Simulation summary

γ-CuI (space group F-43m) / SevenNet-l3i5 (machine-learned potential) / volume per atom: 27.8 Å^3/atom [measured: volume = 29.08 Å³/atom (diffraction)]
GaAl2P3 (space group I-4m2) / GGA-PBE / volume per atom: 20.9 Å^3/atom